DFT results

DFT-PBEsol gives SrCu2S2 [I4/mmm, #139] (on the lattice of BaCu2S2) an elastic constant C33 of 110.3 GPa, an elastic constant C44 of 7.10 GPa and a Poisson's ratio νH in the Hill approximation of 0.358.

GFN1-xTB (tight binding) predicts that beta-Si3N4 [P63/m] (started as P63) has an elastic constant C33 of 377.7 GPa, an elastic constant C44 of 71.60 GPa and a relative energy vs. the P63/m polymorph of 0.00 meV atom⁻¹. Measurements on it find a C33 of 574 GPa (single crystal, Brillouin scattering) and a C44 of 106 GPa (β, pressureless sintered polycrystal, single-crystal constants derived from X-ray elastic constants via Kröner model, X-ray diffraction).

DFT-PBEsol gives AgCl [P6_3mc, #186] an elastic constant C33 of 38.51 GPa and an elastic constant C44 of 1.84 GPa.

DFT (LDA) gives ScAlO3 [R-3, #148] an elastic constant C33 of 344.0 GPa, an elastic constant C44 of 114.1 GPa, a Poisson's ratio νH in the Hill approximation of 0.296, an aggregate compressional wave velocity VP of 9.420 km s⁻¹, a polycrystalline shear wave velocity of 5.071 km s⁻¹ and a Debye characteristic temperature from elastic data of 789.8 K. In the lab, ScAlO3 (perovskite, Pnma) shows a longitudinal speed of sound of 10.08 km/s (isotropic aggregate value) and a transverse speed of sound of 5.72 km/s (isotropic aggregate value).

DFT (LDA) gives 6H-SiC (started as P63mc) an elastic constant C33 of 561.8 GPa, an elastic constant C44 of 163.8 GPa, an energy relative to wurtzite of -3.34 meV atom⁻¹, a Poisson's ratio νH in the Hill approximation of 0.172, a calculated Vickers hardness (empirical relation) of 28.92 GPa and an aggregate compressional wave velocity VP of 12.18 km s⁻¹. In the lab, it shows a C33 of 553 GPa (6H), a C44 of 168 GPa (6H, single crystal, 298 K, mixed polytype specimen, predominantly 6H), a Poisson's ratio of 0.17 (6H), a Knoop hardness of 2480 kgf/mm² (6H) and a longitudinal speed of sound of 13300 m/s (6H, 300 K, ultrasonic resonance).

AM05 gives wurtzite CdSe [P6_3mc, #186] an elastic constant C33 of 78.77 GPa, an elastic constant C44 of 12.71 GPa, a Poisson's ratio νH in the Hill approximation of 0.361, an aggregate compressional wave velocity VP of 3.559 km s⁻¹, a polycrystalline shear wave velocity of 1.658 km s⁻¹ and a Debye characteristic temperature from elastic data of 180.8 K. When CdSe (P63mc) is measured, the C33 is 83.6 GPa (hexagonal, single crystal, constant electric field), the C44 is 13.2 GPa, the Poisson's ratio is 0.37, the longitudinal speed of sound is 3.68 km/s (polycrystal, 295 K, ultrasonic pulse-echo), the transverse speed of sound is 1.622 km/s (polycrystal, 295 K, ultrasonic pulse-echo) and the Debye temperature is 181 K.

DFT (LDA) predicts that AsSbSe2Te [R3m, #160] has an elastic constant C33 of 63.68 GPa, an elastic constant C44 of 43.47 GPa and a Poisson's ratio νH in the Hill approximation of 0.241.

DFT-PBE gives BaPbZr2O6 [P4/mmm, #123] an elastic constant C33 of 293.9 GPa, an elastic constant C44 of 69.99 GPa, a Poisson's ratio νH in the Hill approximation of 0.271, an aggregate compressional wave velocity VP of 6.160 km s⁻¹, a polycrystalline shear wave velocity of 3.452 km s⁻¹ and a Debye characteristic temperature from elastic data of 464.9 K.

DFT-PBEsol gives B4 MgO (on the lattice of ZnO) an elastic constant C33 of 175.4 GPa, an elastic constant C44 of 48.90 GPa, a Poisson's ratio νH in the Hill approximation of 0.326, an aggregate compressional wave velocity VP of 8.198 km s⁻¹, a polycrystalline shear wave velocity of 4.168 km s⁻¹ and a Debye characteristic temperature from elastic data of 609.8 K. In experiments on unstrained MgO (Fm-3m), the Poisson's ratio is 0.183 (300 K, isotropic average from single-crystal constants) and the Debye temperature is 946 K (limit as T approaches 0 K). In experiments on unstrained MgO (rock salt, Fm-3m), the longitudinal speed of sound is 9.708 km/s (298 K, Hill average of single-crystal elastic constants, ultrasonic pulse) and the transverse speed of sound is 6.04 km/s (polycrystal).

DFT-PBEsol predicts that InCu2GaO4 [P-3m1] has an elastic constant C33 of 414.6 GPa, an elastic constant C44 of 22.61 GPa, a Poisson's ratio νH in the Hill approximation of 0.364, an aggregate compressional wave velocity VP of 5.676 km s⁻¹, a polycrystalline shear wave velocity of 2.624 km s⁻¹ and a Debye characteristic temperature from elastic data of 381.2 K.

DFT-PBE gives CdZn2SeTe2 [P3m1, #156] an elastic constant C33 of 81.95 GPa, an elastic constant C44 of 15.88 GPa, a Poisson's ratio νH in the Hill approximation of 0.313, an aggregate compressional wave velocity VP of 3.531 km s⁻¹, a polycrystalline shear wave velocity of 1.842 km s⁻¹ and a Debye characteristic temperature from elastic data of 197.5 K.

DFT-r2SCAN gives ScCu2InO4 [P-3m1, #164] an elastic constant C33 of 373.8 GPa, an elastic constant C44 of 19.83 GPa, a Poisson's ratio νH in the Hill approximation of 0.362, an aggregate compressional wave velocity VP of 6.082 km s⁻¹, a polycrystalline shear wave velocity of 2.832 km s⁻¹ and a Debye characteristic temperature from elastic data of 401.9 K.

PBE+SOC predicts that Se [P3_121, #152] (remark: doubtful: it relaxed to a cell whose proportions differ from the given one's by over 8%) has an elastic constant C33 of 69.62 GPa, an elastic constant C44 of 11.30 GPa, a Poisson's ratio νH in the Hill approximation of 0.224, an aggregate compressional wave velocity VP of 1.991 km s⁻¹, a polycrystalline shear wave velocity of 1.187 km s⁻¹ and a Debye characteristic temperature from elastic data of 126.1 K. Experimentally, it has a C33 of 74.1 GPa, a C44 of 14.9 GPa (hexagonal, single crystal, 300 K), a Poisson's ratio of 0.27 (from measured elastic constants, ultrasonic), a longitudinal speed of sound of 3350 m/s, or 3.35 km/s (293 K) and a Debye temperature of 150 K (hexagonal, low-temperature value). Experimentally, Se (amorphous) has a transverse speed of sound of 0.96 km/s (290 K).

DFT-r2SCAN gives Cu2ScGaO4 [P-3m1] an elastic constant C33 of 448.4 GPa, an elastic constant C44 of 24.88 GPa, a Poisson's ratio νH in the Hill approximation of 0.348, an aggregate compressional wave velocity VP of 6.546 km s⁻¹, a polycrystalline shear wave velocity of 3.161 km s⁻¹ and a Debye characteristic temperature from elastic data of 463.4 K.

DFT-PBEsol gives MgSnO3 [R32, #155] (on the lattice of CdSnO3) an elastic constant C33 of 182.8 GPa, an elastic constant C44 of 48.42 GPa, a Poisson's ratio νH in the Hill approximation of 0.229, an aggregate compressional wave velocity VP of 5.563 km s⁻¹, a polycrystalline shear wave velocity of 3.299 km s⁻¹ and a Debye characteristic temperature from elastic data of 464.1 K.

DFT-PBEsol gives YAgGe [P-62m] an elastic constant C33 of 160.0 GPa, an elastic constant C44 of 70.63 GPa, a Poisson's ratio νH in the Hill approximation of 0.249, an aggregate compressional wave velocity VP of 4.813 km s⁻¹, a polycrystalline shear wave velocity of 2.781 km s⁻¹ and a Debye characteristic temperature from elastic data of 338.9 K.

DFT-PBE gives CuScO2 [P6_3/mmc, #194] (on the lattice of CuGaO2) an elastic constant C33 of 532.2 GPa, an elastic constant C44 of 4.76 GPa and a Poisson's ratio νH in the Hill approximation of 0.420.

DFT-PBEsol gives Mg2ZnN2 [I4/mmm, #139] an elastic constant C33 of 363.9 GPa and an elastic constant C44 of 30.74 GPa.

GFN1-xTB (tight binding) predicts that ordered Ge0.125Si0.875 [I-42m, #121] has an elastic constant C33 of 125.6 GPa, an elastic constant C44 of 55.26 GPa, a Poisson's ratio νH in the Hill approximation of 0.268, a calculated Vickers hardness (empirical relation) of 6.793 GPa, an aggregate compressional wave velocity VP of 7.519 km s⁻¹ and a polycrystalline shear wave velocity of 4.236 km s⁻¹.

WC gives BaAg2Se2 [I4/mmm] an elastic constant C33 of 93.89 GPa, an elastic constant C44 of 18.99 GPa, a Poisson's ratio νH in the Hill approximation of 0.323, an aggregate compressional wave velocity VP of 3.578 km s⁻¹, a polycrystalline shear wave velocity of 1.828 km s⁻¹ and a Debye characteristic temperature from elastic data of 210.3 K.

DFT-PBEsol gives A-type Sc2O3 an elastic constant C33 of 217.2 GPa and an elastic constant C44 of 98.35 GPa.

DFT-PBE gives Ruddlesden–Popper Ba3Sn2O7 an elastic constant C33 of 195.2 GPa, an elastic constant C44 of 53.71 GPa, a Poisson's ratio νH in the Hill approximation of 0.261, an aggregate compressional wave velocity VP of 5.368 km s⁻¹, a polycrystalline shear wave velocity of 3.052 km s⁻¹ and a Debye characteristic temperature from elastic data of 401.6 K.

DFT-PBEsol predicts that theta-TaN [P-6m2, #187] has an elastic constant C33 of 858.5 GPa and an elastic constant C44 of 255.3 GPa.

DFT-PBE gives SnO2 [P3_221, #154] (on the lattice of TiO2) an elastic constant C33 of 37.63 GPa, an elastic constant C44 of 9.57 GPa, a Poisson's ratio νH in the Hill approximation of 0.241, an aggregate compressional wave velocity VP of 2.429 km s⁻¹, a polycrystalline shear wave velocity of 1.419 km s⁻¹ and a Debye characteristic temperature from elastic data of 172.1 K. When unstrained SnO2 (P42/mnm) is measured, the Poisson's ratio is 0.29 (298 K) and the transverse speed of sound is 3.75 km/s (polycrystal, ultrasonic). When unstrained SnO2 (rutile, P42/mnm) is measured, the longitudinal speed of sound is 7.062 km/s (298 K, Hill average from single-crystal constants, ultrasonic pulse) and the Debye temperature is 563 K.